{"formula": "C4H16B5NO11", "sg": "P1, no. 1", "case": "-1.5% (001) biaxial strain", "xc": "r2SCAN+rVV10", "atomic volume [Å³/atom]": 9, "measured": "unstrained C4H16B5NO11 (P1): volume 9.50 Å³/atom (120 K, diffraction)"}
{"formula": "MnFeGe (manganese iron germanide)", "sg": "P6_3/mmc, no. 194", "case": "pressure: 6 GPa", "xc": "DFT (PBEsol)", "relative volume variation [%]": -2.702}
{"formula": "Y2Pt4MgGa", "sg": "P-3m1", "xc": "DFT (PBEsol)", "N(E) within ~0.2 eV of E_F [states/eV per atom]": 0.427}
{"formula": "baddeleyite-type TiO2", "sg": "P21/c", "case": "+1% uniaxial strain along [010]", "xc": "DFT (PBEsol)", "m_e* [mₑ]": 1.63, "measured": "unstrained TiO2 (anatase, I41/amd): electron mass 1 m_e (smallest effective mass, slightly oxygen-deficient)"}